{"compound": "tetragonal NiNb₄Zr₄", "space_group": "#139", "method": "DFT-r2SCAN", "atomic volume [A^3/atom]": 19.1}
{"compound": "rhombohedral Zr₄Ca₃NaN₈", "space_group": "#166", "method": "DFT-PBEsol", "atomic volume [A^3/atom]": 13.0}
{"compound": "trigonal GeSi", "space_group": "#164", "method": "DFT-HSE06", "atomic volume [A^3/atom]": 21.4}
{"compound": "CsCuO", "space_group": "P-3m1", "experimental value": "CsCuO (Ama2): volume 25.60 Å³/atom (diffraction)", "method": "r²SCAN+U", "atomic volume [A^3/atom]": 24.6}
{"compound": "tetragonal AuAg₂Sb", "space_group": "#139", "method": "DFT-r2SCAN", "atomic volume [A^3/atom]": 19.4}
{"compound": "tetragonal MnNiMgF₆", "space_group": "#113", "method": "r²SCAN+U", "atomic volume [A^3/atom]": 11.7}
{"compound": "cubic In₃PS₄", "space_group": "#217", "method": "DFT-r2SCAN", "atomic volume [A^3/atom]": 26.6}
{"compound": "trigonal Nb₃InTe₂I₆", "space_group": "#156", "method": "r²SCAN+rVV10", "atomic volume [A^3/atom]": 36.6}